With PBE, we obtain for L12 Ni3Si a bulk modulus of 212 GPa. Calculations on rutile-type PdF2 (#136) with r2SCAN yield a lowest optical phonon at the zone centre (negative if imaginary) of -174.7 cm⁻¹. With SevenNet-l3i5 (machine-learned potential), we obtain for MgZnO2 (P3m1) (+0.5% biaxial strain in the (0001) plane) a volume of 12.4 Å³ per atom. With RPBE, we obtain for TaTiN2 (#174) a density of states within about 0.4 eV of the Fermi level of 0.355 states/eV per atom. With HSE06@PBE, we obtain for wurtzite SiGe (P63mc) (-0.8% biaxial strain in the (0001) plane) a computed smallest direct gap of 1.229 eV. Measurements on Cu3TaS4 (P-43m) find an optical gap of 2.7 eV (at an unstated temperature, by optical absorption). With PBE0, we obtain for sulvanite-type Cu3TaS4 (P-43m) a computed band gap of 3.72 eV. With SevenNet-l3i5 (machine-learned potential), we obtain for Ga4Sb3As (P-43m) a volume of 28.0 Å³ per atom. With WC, we obtain for SrCu2Ge2 (I4/mmm) a volume of 18.2 Å³ per atom.